Compound & Symmetry & System & measured & Method & Remark & Result \\
\hline
TiFeNiO₅ & Amm2 & - & - & PET-OMat-S (machine-learned potential) & - & arithmetic mean of the Voigt and Reuss shear moduli 52.57 GPa; E_VRH 141.0 GPa; Poisson's ratio (Hill) 0.341; polycrystalline longitudinal elastic wave velocity vl 7.042 km s⁻¹; transverse acoustic velocity vT in polycrystalline form 3.458 km s⁻¹; Debye characteristic temperature from elastic data 513.0 K \\
rutile germanium(IV) oxide & - & - & shear modulus 150 GPa (tetragonal, isotropic average), Young's modulus 378 GPa (tetragonal), C11 337.2 GPa (rutile structure, 298 K), C12 188.2 GPa (single crystal, ultrasonics), C13 187.4 GPa (single crystal, ultrasonics) & PBE & - & arithmetic mean of the Voigt and Reuss shear moduli 122.3 GPa; E_VRH 305.2 GPa; C11 257.6 GPa; C12 141.8 GPa; C13 150.2 GPa \\
shcherbinaite (divanadium pentoxide) & - & - & - & PBE+D3(BJ) & - & arithmetic mean of the Voigt and Reuss shear moduli 32.22 GPa; E_VRH 82.53 GPa \\
PbFCl-type lanthanum oxide iodide & - & - & - & PBEsol & doubtful: it relaxed to a cell whose proportions differ from the given one's by over 8% & arithmetic mean of the Voigt and Reuss shear moduli 19.82 GPa; E_VRH 47.59 GPa; C11 106.2 GPa; C12 24.53 GPa; C13 12.45 GPa \\
In₃Cu₃Sb₂ & Pmm2 & - & - & MACE-MPA-0 (machine-learned potential) & - & arithmetic mean of the Voigt and Reuss shear moduli 12.28 GPa; E_VRH 33.98 GPa; Poisson's ratio (Hill) 0.383; polycrystalline longitudinal elastic wave velocity vl 3.036 km s⁻¹; transverse acoustic velocity vT in polycrystalline form 1.320 km s⁻¹; Debye characteristic temperature from elastic data 156.2 K \\
Al₃GaY₂N₆ & P3m1 & - & - & PET-OMAD-S+D3(BJ) (machine-learned potential) & - & arithmetic mean of the Voigt and Reuss shear moduli 124.7 GPa; E_VRH 312.2 GPa; C11 412.1 GPa; C12 148.0 GPa; C13 71.71 GPa; C33 483.0 GPa \\
ZnPb₃Te₄ & R-3m & - & - & GFN1-xTB (tight binding) & - & arithmetic mean of the Voigt and Reuss shear moduli 21.69 GPa; E_VRH 59.53 GPa; C11 97.99 GPa; C12 61.67 GPa; C13 69.33 GPa; C33 107.9 GPa \\
Ga4AlSbAs4 & I-4m2 & - & - & SevenNet-l3i5 (machine-learned potential) & - & arithmetic mean of the Voigt and Reuss shear moduli 27.40 GPa; E_VRH 70.94 GPa; C11 99.51 GPa; C12 31.55 GPa; C13 43.89 GPa; C33 80.53 GPa \\
palladium(II) metaarsenate & P-31m & - & - & PET-OMat-S (machine-learned potential) & - & arithmetic mean of the Voigt and Reuss shear moduli 62.01 GPa; E_VRH 161.1 GPa; C11 299.8 GPa; C12 131.2 GPa; C13 66.57 GPa; C33 160.8 GPa \\
AlBP₂ & P-6m2 & - & - & PBE+D3(BJ) & doubtful & arithmetic mean of the Voigt and Reuss shear moduli 23.82 GPa; E_VRH 62.36 GPa; C11 232.0 GPa; C12 144.0 GPa; C13 1.53 GPa; C33 24.27 GPa \\
zinc-blende gallium mononitride & F-43m & - & C11 285 GPa (4.7 K, picosecond acoustics); GaN (F-43m): Young's modulus 293 GPa (film, Berkovich nanoindentation), C12 149 GPa (film, 515 nm, 295 K, surface Brillouin scattering), C44 157.7 GPa (film, 515 nm, 295 K, surface Brillouin scattering); GaN (P63mc): shear modulus 118 GPa & PBE+D3(BJ) & - & arithmetic mean of the Voigt and Reuss shear moduli 104.0 GPa; E_VRH 261.3 GPa; C11 259.9 GPa; C12 138.3 GPa; C44 148.9 GPa \\
Al₄TaZr & Imma & - & - & MACE-MPA-0 (machine-learned potential) & - & arithmetic mean of the Voigt and Reuss shear moduli 71.23 GPa; E_VRH 181.4 GPa; Poisson's ratio (Hill) 0.273; polycrystalline longitudinal elastic wave velocity vl 6.074 km s⁻¹; transverse acoustic velocity vT in polycrystalline form 3.394 km s⁻¹; Debye characteristic temperature from elastic data 437.4 K \\
SrAl2PbO6 & P4/mmm & - & - & SevenNet-l3i5 (machine-learned potential) & - & arithmetic mean of the Voigt and Reuss shear moduli 56.79 GPa; E_VRH 152.4 GPa; C11 217.3 GPa; C12 139.9 GPa; C13 124.4 GPa; C33 234.3 GPa \\
wurtzite aluminium arsenide & P6₃mc & lattice parameters set to GaAs values & unstrained AlAs (F-43m): shear modulus 42.4 GPa, Young's modulus 116 GPa & PET-MAD-S 1.6 (machine-learned potential) & - & arithmetic mean of the Voigt and Reuss shear moduli 39.98 GPa; E_VRH 100.9 GPa; C11 130.7 GPa; C12 48.15 GPa; C13 31.89 GPa; C33 149.5 GPa \\
elemental silicon-I & - & - & shear modulus 68.1 GPa (treated as isotropic solid), Young's modulus 163 GPa (single crystal, listed for {111} crack plane), C11 165.7 GPa (diamond cubic, single crystal, 300 K, picosecond acoustics phonon imaging), C12 65 GPa (298 K), C44 80 GPa (cubic) & WC & - & arithmetic mean of the Voigt and Reuss shear moduli 61.54 GPa; E_VRH 151.6 GPa; C11 156.8 GPa; C12 62.66 GPa; C44 73.64 GPa \\
ZrRu2N3 & P-3m1 & - & - & PET-OMat-S (machine-learned potential) & - & arithmetic mean of the Voigt and Reuss shear moduli 141.2 GPa; E_VRH 364.4 GPa; C11 534.1 GPa; C12 226.9 GPa; C13 188.8 GPa; C33 380.2 GPa \\